r2SCAN predicts that CrB-type YCo in Cmcm has a D(E) averaged from about 0.4 eV below to about 0.4 eV above EF of 0.549 states/eV per atom, a spin polarisation of the electronic states near the Fermi level of 1.79 %, a highest Gamma-point phonon wavenumber of the calculated cell of 350.1 1/cm and a highest spin moment of any atom of 1.246 Bohr magnetons.

B1WC gives CuIn2AsSe2 in I-4m2, no. 119 a computed energy band gap of 0.26 eV.

r2SCAN predicts that NaSr2TlCl6 (sodium strontium thallium chloride) in R3, no. 146 has a lowest zone-center optical phonon frequency (negative if imaginary) of 42.33 1/cm, a direction-averaged optical dielectric constant of 2.688, a zero-frequency electronic refractive index (directional average) of 1.639 and a birefringence (ne − no) of -0.021.

MS-B86bl predicts that YLuZrP3 (yttrium lutetium zirconium phosphide) in Cmcm, no. 63 has a D(E) averaged from about 0.4 eV below to about 0.4 eV above EF of 0.259 states/eV per atom.

r2SCAN predicts that the Ti-Ru-Al compound Ti2Ru3Al in P4/mmm, no. 123 (under biaxial strain of +1.2% in the (001) plane) has a cell volume per atom of 14.3 Å3/atom.

MACE-MPA-0 (machine-learned potential) predicts that HfSnSi2CGe3 in Cm, no. 8 (remark: without LO-TO splitting) has a highest optical phonon frequency at Γ of 564 1/cm.

SevenNet-0+D3(BJ) (machine-learned potential) gives Li4BaSb2 (lithium barium antimonide) in R-3m, no. 166 an elastic stiffness coefficient c44 of 11.91 GPa, a VRH Poisson's ratio of 0.287, a longitudinal sound velocity vl (polycrystalline) of 3.690 km/s, a transverse sound velocity vt of the polycrystalline aggregate of 2.018 km/s and a Debye characteristic temperature from elastic data of 234.9 K.

r2SCAN predicts that HfSn2GeO8 in P2/m has an enthalpy of formation of -2.35 eV atom⁻¹.

r2SCAN predicts that the V-Mo compound V5Mo2 in I4/mmm, no. 139 (with the lattice vectors of Ta5Mo2) has a mean nearest-neighbour (NN) spacing of 2.792 Å and a mean first-shell distance ⟨R⟩ for the V site of 2.923 Å.

MACE-MPA-0 (machine-learned potential) predicts that the Nb-Au compound NbAu in P4/nmm, no. 129 (remark: without LO-TO splitting) has a highest optical phonon frequency at Γ of 208 1/cm.

r2SCAN predicts that Cd2GaPN4 in Pmn21, no. 31 has a cell volume per atom of 12.3 Å3/atom.

LDA predicts that the Sc-Fe-In compound ScFe2In in Fm-3m, no. 225 has a total magnetic moment per atom of 0.47 μB per atom.

HSE06 predicts that AgBi3O6 (silver bismuth oxide) in P2/m, no. 10 has a computed energy band gap of 1.51 eV.

r2SCAN+rVV10 predicts that W2SnMoS8 in P3m1 has a crystallographic density Dx of 6.067 g/cm^3, a mean nearest-neighbour (NN) spacing of 2.449 Å, a unit cell dimension a of 3.272 Å, a unit-cell edge length c of 24.76 Å and a Sn-site bond length averaged over the 6 nearest neighbours of 2.507 Å.

PBEsol gives the Ca-Pd compound Ca2Pd3 in Immm, no. 71 a lowest zone-center optical phonon frequency (negative if imaginary) of 73.19 1/cm, an electron-phonon interaction constant lambda of 0.121 and a conduction-electron mean free path at 300 K of 24.43 nm.

HSE06 gives RbCu4P3 (rubidium copper phosphide) in R-3m, no. 166 an enthalpy of formation of -0.05 eV atom⁻¹.

As measured, TaNi3 (I4/mmm) has a volume of 12.26 Å³/atom (diffraction). SCAN gives D022 TaNi3 a cell volume per atom of 11.8 Å3/atom.

LC-ωPBE predicts that Y2C3N6 in C2/m, no. 12 (under biaxial strain of -2.4% in the (001) plane) has a computed lowest direct bandgap of 8.887 eV, a strain energy of 8.471 meV atom⁻¹ and a mean in-plane stress σ∥ (positive = tensile) of -4.655 GPa.

SCAN gives SnHfSi2O8 in Cmmm, no. 65 a harmonic mean of the directional hole effective masses of 1.518 mₑ.

r2SCAN gives AlB2PAs2 in Imm2 (+2.4% uniaxial strain along [010]) (remark: without LO-TO splitting) a highest optical phonon frequency at Γ of 669 1/cm.

LDA gives MgGeTe2 in R-3m, no. 166 (remark: doubtful: the gap is so narrow that the bands may be inverted) an electron effective mass of 0.19 mₑ.

PBEsol gives the Rh-Co-Al compound Rh2CoAl3 in P4/mmm, no. 123 a transverse sound velocity vt of the polycrystalline aggregate of 3.884 km/s and a Debye characteristic temperature from elastic data of 553.6 K.

PBEsol predicts that TiRuCN in I-4m2, no. 119 has an enthalpy of formation of -0.36 eV atom⁻¹.

PBEsol gives MgTe (magnesium telluride) in F-43m, no. 216 (+2.4% (001) biaxial strain, out-of-plane dimension fixed) a lowest zone-center optical phonon frequency (negative if imaginary) of 221.2 1/cm, a direction-averaged optical dielectric constant of 5.645, a zero-frequency electronic refractive index (directional average) of 2.376 and a birefringence (ne − no) of -0.009.

LDA predicts that Hg3Al3Sb3SO2 in Cm, no. 8 (remark: doubtful: the gap is so narrow that the bands may be inverted) has a harmonic mean of the directional hole effective masses of 0.314 mₑ.

LDA predicts that Pb3Ge5 (lead germanide) in Amm2, no. 38 has a lowest zone-center optical phonon frequency (negative if imaginary) of 29.18 1/cm.

r2SCAN gives Y3LuO8 (yttrium lutetium oxide) in Cm, no. 8 an enthalpy of formation of -3.23 eV atom⁻¹.

r2SCAN+D3(BJ)-ATM+SOC predicts that YInS3 (yttrium indium sulfide) in Cmc21, no. 36 has an electron effective mass of 0.44 mₑ.

PBEsol gives Al6P5As in P3m1, no. 156 (pressurized to 1 GPa) a lowest zone-center optical phonon frequency (negative if imaginary) of 54.36 1/cm, an average κL at 300 K of 43.98 W/(m·K), a lattice thermal conductivity perpendicular to the c axis at 300 K of 52.79 W/(m·K) and a mean phonon thermal conductivity κph at 300 K, excluding phonon-isotope scattering of 43.98 W/(m·K).

r2SCAN gives Mg3GaN (magnesium gallium nitride) in Pm-3m, no. 221 a crystallographic density Dx of 3.382 g/cm^3, a mean nearest-neighbour (NN) spacing of 2.303 Å, a unit cell dimension a of 4.253 Å and a Ga-site bond length averaged over the 12 nearest neighbours of 3.007 Å.

HSE06 predicts that K2CaSnS4 in P2/m (remark: without LO-TO splitting) has a highest optical phonon frequency at Γ of 290 1/cm.

r2SCAN gives CuGeP2 in I-42d, no. 122 (under biaxial strain of -1% in the (001) plane) a cell volume per atom of 18.4 Å3/atom.